BaMgAsBr (space group P4/nmm, tetragonal), -2% biaxial strain in the (110) plane / PBEsol (remark: without LO-TO splitting) / top optical phonon: 273 cm⁻¹
BaBi2O6 (space group P-31m, trigonal) / LDA (remark: doubtful) / hole mass (harmonic mean over directions): 2.298 m_e
CaZrH6 (space group Fm-3m) / G0W0+BSE / binding energy of the lowest direct exciton: 2.155 eV / energy of the lowest bright exciton: 3.307 eV / refractive index at 589 nm with excitons: 1.822
Fe6MnPdB4 (space group Amm2, orthorhombic) / LDA (remark: doubtful: it includes the strain energy of another functional's geometry) / energy of formation: -0.2 eV per atom
tetradymite-type Bi2Te2Se / rVV10 / lowest optical phonon at the zone centre (negative if imaginary): 36.74 cm⁻¹
Ge3Si2C (space group P3m1), +1.6% biaxial strain in the (11-20) plane / LDA / computed band gap: 0.0 eV
Rb2SeF4Br2 (space group I4/mmm) / PBEsol / bulk modulus: 15 GPa
Ni2CoIn3 (space group Cmmm), on the lattice of Ni2AuIn3 / HSE06 / computed band gap: 0.0 eV
AgAlSe2 (space group R-3m) / MACE-MPA-0 (machine-learned potential) / lowest optical phonon at the zone centre (negative if imaginary): 41.55 cm⁻¹
Be2HgZnSe4 (space group Cm) / HISS / computed band gap: 2.5 eV
ScZr2MgN (space group P4/mmm, tetragonal), +2.4% biaxial strain in the (001) plane / r²SCAN / lattice constant a: 4.630 Å / lattice constant c: 4.417 Å / density: 4.660 g/cm³ / mean distance to the nearest neighbour: 2.449 Å / shortest distance from Mg to its first shell of neighbours: 3.199 Å / longest distance from Mg to its first shell of neighbours: 3.274 Å
HgIn4Sb4S (space group R3m, rhombohedral), +2% uniaxial strain along [1-100] / PBEsol / lowest optical phonon at the zone centre (negative if imaginary): 15.92 cm⁻¹
Mg2TiGeSe6 (space group R3) / PET-OMAD-S (machine-learned potential) / bulk modulus: 61 GPa
Rh2IrAl3 (space group P4/mmm, tetragonal) / PBEsol / lowest optical phonon at the zone centre (negative if imaginary): 103.3 cm⁻¹ / resistivity from phonons at 300 K (in the basal plane): 5.050 μΩ cm / resistivity from phonons at 300 K (along c): 4.883 μΩ cm / electron-phonon coupling constant λ: 0.111 / electrons' mean free path at 300 K: 59.37 nm
Ca3PtAl3Sn2 (space group P-62m) / r²SCAN / resistivity at 300 K: 27 μΩ cm
BaSrPtBr (space group P21/m, monoclinic) / MACE-MPA-0 (machine-learned potential) / bulk modulus: 22 GPa
Nb2Se5 (space group Fdd2) / HSE06 / computed band gap: 0.0 eV
RbScO2 (space group P63/mmc, hexagonal), -1% uniaxial strain along [1-100] / PBEsol / volume: 14 Å³ per atom [measured: unstrained RbScO2 (P63/mmc): volume 14.63 Å³/atom (diffraction)]
cubic perovskite KMgF3, +2.25% shear strain between [001] and [110] / PET-MAD-S 1.6 (machine-learned potential) / mean lattice thermal conductivity at 300 K: 7.787 W/(m K) / mean lattice thermal conductivity at 300 K with a single isotope of each element: 7.861 W/(m K) [measured: unstrained KMgF3 (Pm-3m): thermal conductivity 10 W/(m K) (295 K)]
Cu2AgNi3O6 (space group C2/m, monoclinic) / HSE06 (remark: doubtful) / largest spin moment on one atom: 1.649 μB
VNb5N6 (space group P-62m, hexagonal) / PBEsol / density of states within about 0.4 eV of the Fermi level: 0.254 states/eV per atom / shear modulus (Hill average): 210.8 GPa / Young's modulus (Hill average): 524.1 GPa / elastic constant C11: 614.9 GPa / elastic constant C12: 217.4 GPa / elastic constant C13: 179.8 GPa
MgNiP (space group P-6m2, hexagonal) / PBEsol / resistivity times mean free path, ρλ (mean over directions): 9.714 10⁻¹⁶ Ω m² / resistivity times mean free path, ρλ (in the basal plane): 8.812 10⁻¹⁶ Ω m² / resistivity times mean free path, ρλ (along c): 12.21 10⁻¹⁶ Ω m² / Poisson's ratio (Hill average): 0.306 / longitudinal speed of sound in a polycrystal: 6.254 km/s / transverse speed of sound in a polycrystal: 3.305 km/s
Cu2CaGeSe4 (space group I-42m, tetragonal) / PET-MAD-S 1.6 (machine-learned potential) / lowest optical phonon at the zone centre (negative if imaginary): 45.97 cm⁻¹
Ag5Si (space group P-62m, hexagonal) / SOGGA11 / density of states within about 0.2 eV of the Fermi level: 0.383 states/eV per atom
GaAlB2P4 (space group Amm2, orthorhombic) / r²SCAN / hole mass (harmonic mean over directions): 0.276 m_e
TiHfZr2 (space group Cmmm, orthorhombic) / PBEsol / bulk modulus: 102 GPa
anti-NiAs-type NbN / rVV10 / density of states within about 0.4 eV of the Fermi level: 0.233 states/eV per atom
LaPd2PtAuAg (space group Cm) / PBEsol / density of states within about 0.4 eV of the Fermi level: 0.506 states/eV per atom / highest zone-centre vibration of the computed cell: 260.1 cm⁻¹ / energy of mixing from LaPd2Pt2Ag and LaPd2Au2Ag in the Imm2 structure: 2.795 meV/atom
CuTaO3 (space group R-3c, rhombohedral) / r²SCAN / lowest optical phonon at the zone centre (negative if imaginary): 37.26 cm⁻¹
Zr2SSe2Te (space group P3m1, trigonal) / rVV10 / energy of formation: -1.3 eV per atom
ZnO (space group P3m1, trigonal) / r²SCAN / lowest optical phonon at the zone centre (negative if imaginary): 49.46 cm⁻¹
GaSc3N3As (space group P3m1) / PET-OMAD-S (machine-learned potential) (remark: doubtful: it relaxed to a cell whose proportions differ from the given one's by over 8%) / energy of formation: -1.1 eV per atom